Computed values

HfW₃Si₄ (Pmm2); PET-OMAD-S (machine-learned potential); Hill shear modulus 59.29 GPa; VRH Young's modulus 159.8 GPa
ScCu₂InO₄ (C2/m); DFT-PBEsol; wavenumber of the lowest-lying optical phonon at the Brillouin zone centre (negative if imaginary) 60.37 cm⁻¹
HfZrO₄ (hafnium zirconate) (P4̄m2); DFT-PBE; enthalpy of formation -3.42 eV atom⁻¹
CuCoNiAl₃ (P3m1); PET-OMat-S (machine-learned potential) (remark: without LO-TO splitting); highest phonon wavenumber at q = 0 (without LO–TO splitting) 333 cm⁻¹
IrNiGe (P63/mmc); DFT-r2SCAN; DOS near E_F (about ±0.2 eV) 0.519 states/eV per atom
NbWReS₆, ultrathin sheet, uniaxial ΔL/L_0 = +1% along the in-plane direction orthogonal to a shortest lattice vector; DFT-PBE; E_strain 1.089 meV/atom; uniaxial membrane stress (negative in compression) 1.198 N/m
zinc-blende gallium monophosphide; GFN1-xTB (tight binding); volume 22.5 Å3/atom [observed: volume = 20.24 Å³/atom (diffraction)]
Mg₂SnGeO₆ (R3); DFT-r2SCAN (remark: doubtful: it includes the strain energy of another functional's geometry); enthalpy of formation -2.36 eV atom⁻¹